Computed values

titanium tantalum sulfide (TiTa₄S₈) (space group P6₃/mmc) by DFT-r2SCAN → plasma energy 1.36 eV, RMS Fermi velocity 1.94 ×10⁵ m/s, ρ_0λ product 58.6 ×10⁻¹⁶ Ω m², minimum unscreened plasma frequency 1.13 eV, maximum plasma frequency 1.46 eV, ρ × λ (best axis) 48.6 ×10⁻¹⁶ Ω m²
CsClO4 (space group Pnma) by DFT-r2SCAN → main component V_zz of the EFG tensor at Cs -2.91 ×10²¹ V/m², EFG asymmetry (Cs) 0.24, unsigned quadrupole coupling constant (QCC) of Cs 0.241 MHz, frequency of the uppermost Cs NQR line 0.051 MHz, main component V_zz of the EFG tensor at Cl -0.29 ×10²¹ V/m², EFG asymmetry (Cl) 0.76
radium mercury fluoride (RaHgF₄) (space group C2/c) by DFT-r2SCAN → V/N 19.1 A^3/atom
VW₆Cr intermetallic (space group Cmmm) by DFT-r2SCAN → elastic stiffness C11 523 GPa, elastic stiffness C12 189 GPa, elastic stiffness C13 189 GPa, elastic stiffness C22 481 GPa, elastic stiffness C23 220 GPa, elastic stiffness C33 483 GPa
cesium thallium bromide (CsTlBr₃) (space group R3̄) by r2SCAN+rVV10 shifted to the HSE06 gap → index of refraction at 589 nm for light polarized perpendicular to the c-axis 1.20, n (E ∥ c, λ = 589 nm) 1.46
BaPt5Ge2 (space group Immm) by DFT-r2SCAN → V/N 18.4 A^3/atom
spinel ZFO by r2SCAN+U → elastic stiffness C11 255 GPa, elastic stiffness C12 149 GPa, elastic stiffness C44 94.9 GPa; vs observed: C11 233.8 GPa (single crystal, 0 K, ultrasound velocity), C12 140.8 GPa (single crystal, ultrasonic), C44 75.9 GPa (single crystal, 0 K, ultrasound velocity)
strontium lanthanum gold telluride (SrLaAuTe₃) (space group Pnma) by r2SCAN+rVV10 shifted to the HSE06 gap → static index of refraction (electronic only) 2.97, electronic part of the relative permittivity (ε_el) 8.85, RI at 589 nm 3.56, long-wavelength birefringence 0.026, birefringence at a wavelength of 589 nm 0.067, photon energy hν at the 1 per micron onset of direct absorption 1.76 eV
trisodium borate (Na₃BO₃) (space group P2₁/c) by DFT-r2SCAN → m_e* (DOS) 0.52 m_e, N_c at 300 K 9.3e+18 per cm³, ΔE to next CB 2.25 eV, hole effective mass m_p* 10 m_e, density-of-states mass m_d* for holes 12 m_e, N_v at 300 K 1.1e+21 per cm³
titanium triselenide (TiSe₃) (space group P2₁/m) by r2SCAN+rVV10 → bulk modulus B 39 GPa
C₁₀H₁₀LiNO₃ (space group C2) by r2SCAN+rVV10 → unsigned quadrupole coupling constant (QCC) of N 1.55 MHz, frequency of the uppermost N NQR line 1.39 MHz
C₁₆H₁₀AgF₆N₄O₂Sb (space group P1̄) by r2SCAN+rVV10 → effective mass of electrons at an angle of 2° to the crystallographic b axis 2.0 m_e, electron effective mass at 2° from the normal to the bc plane 20 m_e, electron effective mass along a direction 7° from [001] 37 m_e
Ca6AlSb2 (space group P-62m) by r2SCAN+rVV10 → Al atomic magnetic moment μ(Al) -0.06 μB
sodium thulium rhenium nitride (Na₂TmReN₄) (space group Pmn2₁) by DFT-r2SCAN → V/N 15.7 A^3/atom
calcium iridium fluoride (CaIrF₅) (space group C2/c) by DFT-r2SCAN → density ρ 5.15 g/cc
PtAg₅Zn₆ intermetallic (space group Immm) by DFT-r2SCAN → reflectance at a wavelength of 450 nm 44 %, reflectance at a wavelength of 550 nm 81 %, reflectance at a wavelength of 633 nm 90 %, reflectance at a wavelength of 650 nm 91 %